{"formula": "Ge4Si3", "sg": "R3m", "case": "-1.2% (0001) biaxial strain", "xc": "Tersoff (force field)", "average volume per atom [Å³/atom]": 21.1}
{"formula": "C", "sg": "R-3m", "case": "-1% strain applied along the [11-20] axis", "xc": "rVV10", "average volume per atom [Å³/atom]": 9.0, "lab value": "unstrained C (Fd-3m): volume = 5.67 Å³/atom (293 K, diffraction)"}
{"formula": "ordered W0.5Mo1.5IrPt", "sg": "Pmm2", "xc": "PET-OMat-S (machine-learned potential)", "average volume per atom [Å³/atom]": 15.2}
{"formula": "ordered TaAs0.5P0.5", "sg": "Imm2", "case": "+2.25% strain applied along the [100] axis", "xc": "PBE", "average volume per atom [Å³/atom]": 16.9}